Computed values

Compound & Symmetry & System & expt. & Method & Remark & Result \\
\hline
V₃Ge & Pm-3n, #223 & constrained to the V₃Sn lattice & - & LDA (VWN) & - & density of states within about 0.2 eV of the Fermi energy 1.561 states/eV per atom \\
PtCuAl & P3m1 & - & - & GGA-PBEsol & - & density of states within about 0.2 eV of the Fermi energy 0.450 states/eV per atom; average Fermi velocity 6.961 10⁵ m/s; arithmetic mean of the Voigt and Reuss shear moduli 59.67 GPa; aggregate Young's modulus Y (VRH) 160.3 GPa; elastic constant C11 239.6 GPa; elastic constant C12 128.0 GPa \\
body-centered cubic lithium metal & - & - & plasma energy 6.4 eV (Drude fit to optical data) & GGA-PBE & - & density of states within about 0.2 eV of the Fermi energy 0.479 states/eV per atom; average Fermi velocity 8.398 10⁵ m/s; direction-averaged Drude plasma frequency 6.724 eV; ⟨ρλ⟩ (orientational average) 9.419 10⁻¹⁶ Ω m² \\
PtAl3 & P-6m2 & - & - & LDA & doubtful & density of states within about 0.2 eV of the Fermi energy 0.344 states/eV per atom \\
diamond cubic tin & - & - & - & MS2 & - & density of states within about 0.2 eV of the Fermi energy 0.041 states/eV per atom \\
bcc molybdenum & - & +2% axial strain in the [111] direction & Mo (Im-3m): product of resistivity and mean free path 6.2 10⁻¹⁶ Ω m² (film, 295 K, by Fuchs' model, Fuchs-Sondheimer fit of resistivity against thickness); unstrained Mo (Im-3m): plasma energy 5.78 eV (from infrared Drude fit, optical), plasma energy 7.46 eV (Drude fit by eye to infrared optical constants) & GGA-PBE & - & density of states within about 0.2 eV of the Fermi energy 0.617 states/eV per atom; average Fermi velocity 8.081 10⁵ m/s; direction-averaged Drude plasma frequency 8.751 eV; in-plane Drude plasma frequency 8.731 eV; Drude plasma energy ħω_p along the c axis 8.790 eV; ⟨ρλ⟩ (orientational average) 5.923 10⁻¹⁶ Ω m² \\
Cu₂Au & Fd-3m, #227 & - & - & LAK & - & density of states within about 0.2 eV of the Fermi energy 0.306 states/eV per atom \\
potassium hexachlorotungstate(IV) & Fm-3m, #225 & - & - & GGA-PBEsol & - & density of states within about 0.2 eV of the Fermi energy 1.084 states/eV per atom; arithmetic mean of the Voigt and Reuss shear moduli 8.47 GPa; aggregate Young's modulus Y (VRH) 21.84 GPa; elastic constant C11 25.14 GPa; elastic constant C12 13.37 GPa; elastic constant C44 10.80 GPa \\
antiperovskite Sc3InB & Pm-3m & - & - & r²SCAN & - & density of states within about 0.2 eV of the Fermi energy 0.788 states/eV per atom; direction-averaged Drude plasma frequency 2.796 eV; ⟨ρλ⟩ (orientational average) 18.58 10⁻¹⁶ Ω m² \\
Mo₂Ta & I4/mmm, #139 & constrained to the TaNi₂ lattice & - & WC & - & density of states within about 0.2 eV of the Fermi energy 0.606 states/eV per atom; average Fermi velocity 7.428 10⁵ m/s \\
AlCuRu & I4mm, #107 & - & - & GGA-PBE & - & density of states within about 0.2 eV of the Fermi energy 0.981 states/eV per atom; average Fermi velocity 2.939 10⁵ m/s \\
WNbGe₄ & P4/mmm, #123 & constrained to the VWGe₄ lattice & - & r²SCAN & - & density of states within about 0.2 eV of the Fermi energy 0.259 states/eV per atom; direction-averaged Drude plasma frequency 4.040 eV; in-plane Drude plasma frequency 4.604 eV; Drude plasma energy ħω_p along the c axis 2.563 eV; ⟨ρλ⟩ (orientational average) 19.72 10⁻¹⁶ Ω m²; in-plane ρ0 × λ (⊥ c) 15.30 10⁻¹⁶ Ω m² \\
L10 GaTi & - & - & - & r²SCAN & - & density of states within about 0.2 eV of the Fermi energy 0.601 states/eV per atom; average Fermi velocity 4.772 10⁵ m/s \\
L11 AgPt & - & - & - & AM05 & - & density of states within about 0.2 eV of the Fermi energy 0.385 states/eV per atom; average Fermi velocity 8.562 10⁵ m/s \\
rock-salt hafnium carbide & Fm-3m, #225 & - & - & GGA-PBEsol & - & density of states within about 0.2 eV of the Fermi energy 0.145 states/eV per atom; direction-averaged Drude plasma frequency 3.564 eV; ⟨ρλ⟩ (orientational average) 26.77 10⁻¹⁶ Ω m² \\
RhMoNbTi & F-43m, #216 & - & - & revPBE & - & density of states within about 0.2 eV of the Fermi energy 0.521 states/eV per atom; average Fermi velocity 3.408 10⁵ m/s \\
epsilon-ZrH2 & I4/mmm & at 15 GPa & - & LDA & - & density of states within about 0.2 eV of the Fermi energy 0.151 states/eV per atom; average Fermi velocity 5.356 10⁵ m/s \\
AlB2-type hafnium diboride & P6/mmm, #191 & P = 2.5 GPa & - & GGA-PBEsol & - & density of states within about 0.2 eV of the Fermi energy 0.098 states/eV per atom; direction-averaged Drude plasma frequency 4.758 eV; in-plane Drude plasma frequency 4.842 eV; Drude plasma energy ħω_p along the c axis 4.585 eV; ⟨ρλ⟩ (orientational average) 21.54 10⁻¹⁶ Ω m²; in-plane ρ0 × λ (⊥ c) 20.78 10⁻¹⁶ Ω m² \\
hexagonal magnesium diboride & - & P = 5 GPa & - & WC & - & density of states within about 0.2 eV of the Fermi energy 0.232 states/eV per atom; average Fermi velocity 8.441 10⁵ m/s \\
Ag & Fm-3m & -0.75% biaxial strain in the (001) plane & - & PBEsol+SOC & doubtful & density of states within about 0.2 eV of the Fermi energy 0.270 states/eV per atom \\
ZrCo₂Si₂ & I4/mmm, #139 & P = 15 GPa & - & GGA-PBEsol & - & density of states within about 0.2 eV of the Fermi energy 0.448 states/eV per atom; arithmetic mean of the Voigt and Reuss shear moduli 141.2 GPa; aggregate Young's modulus Y (VRH) 359.4 GPa; elastic constant C11 409.0 GPa; elastic constant C12 192.3 GPa; elastic constant C13 181.9 GPa \\
blue gold (In₂Au) & - & - & - & WC & - & density of states within about 0.2 eV of the Fermi energy 0.346 states/eV per atom; average Fermi velocity 11.62 10⁵ m/s \\
Sn₂Cu₃Ni₃ & P-6m2, #187 & - & - & WC & - & density of states within about 0.2 eV of the Fermi energy 0.543 states/eV per atom \\
B2 TiRu & Pm-3m & at 9 GPa & - & GGA-PBE & - & density of states within about 0.2 eV of the Fermi energy 0.268 states/eV per atom; average Fermi velocity 6.656 10⁵ m/s \\